Q: What does r²SCAN+D3(BJ) give for trigonal Ba1 Ir1 O6 Sb1(11-20) surface in P312, trigonal (slab thickness = 5.3 Å)?
A: The theoretical energy band gap is 1.2 eV.

Q: What does DFT-HSE06 give for triclinic Cd3 Hg3 Mg2 Se2 Te6 in P1, triclinic?
A: The theoretical energy band gap is 1.0 eV.

Task: estimate the DFT-HSE06 result for hexagonal Ag1 Ni1 S2 in P6<sub>3</sub>/mmc, hexagonal.
Answer: theoretical energy band gap 0.0 eV

Task: estimate the DFT-HSE06 result for orthorhombic Ag3 Au4 La2(001) surface in Fmmm, orthorhombic (slab thickness = 7.2 Å).
Answer: theoretical energy band gap 0.0 eV

Q: What does r²SCAN+SOC give for cubic Te1 Ti3(111) surface in Pm-3m, cubic (slab thickness = 14.1 Å)?
A: The theoretical energy band gap is 0.0 eV.

Task: estimate the DFT-r2SCAN result for the (100) surface of Ti3GaN in P4/mbm (5.7 Å film).
Answer: theoretical energy band gap 0.0 eV

Q: What does DFT-HSE06 give for Na2O in P-3m1?
A: The theoretical energy band gap is 1.6 eV.

Q: What does DFT-HSE06 give for rhombohedral F1 N1 Th1(10-10) surface in R-3m, rhombohedral (slab thickness = 5.7 Å)?
A: The theoretical energy band gap is 1.7 eV.
Experiment gives bulk F1 N1 Th1 (R-3m) a band gap of 3.0 eV (approximate experimental value).